{"formula": "CaHgO2", "sg": "R-3m", "xc": "r²SCAN", "electronic dielectric permittivity εel (r2SCAN meta-GGA)": 3.92}
{"formula": "Al6Zr20N15", "sg": "Amm2", "xc": "PBEsol", "ρ [g/cc]": 6.43, "E_hull (compound itself excluded from the hull) [meV per atom]": 80, "DOS at the Fermi level [per eV per atom]": 0.35}
{"formula": "Mg7GeV15O31(OH)", "sg": "P1", "xc": "r²SCAN+U", "ρ [g/cc]": 4.23, "E_hull (compound itself excluded from the hull) [meV per atom]": 15}
{"formula": "Nb7VO20", "sg": "Immm", "xc": "PBEsol", "B0 [GPa]": 165}
{"formula": "NaCl-type LaO", "xc": "r²SCAN", "net spin moment [Bohr magnetons per atom]": 0.0}
{"formula": "Ni8Al15SiO32", "sg": "Cmm2", "xc": "r²SCAN", "ΔHf [eV per atom]": -2.6}
{"formula": "CaMg3O4", "sg": "R-3m", "xc": "r²SCAN", "B0 [GPa]": 149}
{"formula": "Ba6RuO8", "sg": "I4/mmm", "xc": "r²SCAN", "remark": "the magnetic order is undecided", "net spin moment [Bohr magnetons per atom]": 0.1}
{"formula": "NaSiB", "sg": "P63/mmc", "xc": "r²SCAN", "cell volume per atom [Å³ per atom]": 16}
{"formula": "ZrTaIr2GeSb", "sg": "P-4m2", "xc": "r²SCAN", "calculated E_gap [eV]": 0.7}
{"formula": "Ag2W2O7", "sg": "Fd-3m", "xc": "r²SCAN+U", "ρ [g/cc]": 8.40, "E_hull (compound itself excluded from the hull) [meV per atom]": 151, "DOS at the Fermi level [per eV per atom]": 0.08}
{"formula": "ordered BeTe0.5Se0.5", "sg": "Pna21", "case": "Sb replacing Te (Sb_Te)", "xc": "r²SCAN+rVV10, against HSE06's band edges", "acceptor charge transition level referenced to the VBM [eV]": 0.89, "depth ΔE of the deepest defect level from the closer of Ec and Ev [eV]": 0.89}
{"formula": "Zn3(AsO4)2", "sg": "Cmce", "xc": "HSE06", "cell volume per atom [Å³ per atom]": 11, "experimental value": "Zn3(AsO4)2 (P21/c): volume 11.87 Å³/atom (diffraction)"}
{"formula": "KCo2O4", "sg": "Pmmn", "case": "(010) face, on: anion", "xc": "r²SCAN+U", "H adsorption energy at an anion site [eV]": -0.91}
{"formula": "LiOsO4", "sg": "Cmmm", "xc": "r²SCAN", "cell volume per atom [Å³ per atom]": 11}
{"formula": "BeGa2SnP4", "sg": "I-4", "xc": "r²SCAN", "ρ [g/cc]": 4.04, "E_hull (compound itself excluded from the hull) [meV per atom]": 5, "cohesive energy [eV per atom]": 3.69}
{"formula": "TbCrO3", "sg": "Pnma", "xc": "r²SCAN+U", "cell volume per atom [Å³ per atom]": 11}
{"formula": "wurtzite-derived ZnSiN2", "case": "(110) face", "xc": "r²SCAN+rVV10", "remark": "may be polar", "E_surf [J/m2]": 2.6}
{"formula": "alpha-quartz SiO2", "sg": "P3121", "xc": "r²SCAN", "ΔHf [eV per atom]": -3.0, "experimental value": "formation enthalpy -217 kcal/mol (α-quartz, 298 K)"}
{"formula": "hollandite TiO2", "sg": "I4/m", "xc": "r²SCAN+U", "cell volume per atom [Å³ per atom]": 13, "experimental value": "TiO2 (P42/mnm): volume 10.39 Å³/atom (diffraction)"}
{"formula": "Bi8Se", "sg": "P-3m1", "xc": "r²SCAN+rVV10", "cell volume per atom [Å³ per atom]": 33}
{"formula": "Ba3ZnSi2", "sg": "P21/c", "xc": "HSE06", "cell volume per atom [Å³ per atom]": 38}
{"formula": "Cu2AlBS4", "sg": "I-4", "xc": "r²SCAN", "ρ [g/cc]": 3.77, "E_hull (compound itself excluded from the hull) [meV per atom]": 12, "cohesive energy [eV per atom]": 4.37}
{"formula": "Li4GeTeSe3", "sg": "Pmn21", "xc": "r²SCAN+rVV10", "cell volume per atom [Å³ per atom]": 24}
{"formula": "Ti13Se10S16", "sg": "P-3m1", "case": "(0001) face", "xc": "r²SCAN+rVV10", "vacuum work function [eV]": 6.3}
{"formula": "Zn8I2O15", "sg": "P-31m", "xc": "HSE06", "calculated smallest direct gap [eV]": 2.14, "calculated Eg^SOC [eV]": 1.97}
{"formula": "CsAgZrTe2S", "sg": "Cmcm", "xc": "r²SCAN+rVV10", "net spin moment [Bohr magnetons per atom]": 0.0}
{"formula": "HfVO4F", "sg": "P4/n", "xc": "r²SCAN+rVV10", "B0 [GPa]": 46}
{"formula": "AgAl5Se5S3", "sg": "P-43m", "xc": "HSE06", "cell volume per atom [Å³ per atom]": 21}
{"formula": "FeSi64", "sg": "P-43m", "xc": "r²SCAN", "net spin moment [Bohr magnetons per atom]": 0.0}
{"formula": "Cs12Bi3CuO11", "sg": "P1", "xc": "HSE06", "calculated E_gap [eV]": 2.6}
{"formula": "CsRh3O6", "sg": "Cmcm", "case": "(001) surface, slab: large", "xc": "RPBE", "E_ads(O) from RPBE [eV]": 3.26, "adsorption energy of OOH calculated with the RPBE functional [eV]": 3.95, "O adsorption energy minus OOH adsorption energy (RPBE) [eV]": -0.69}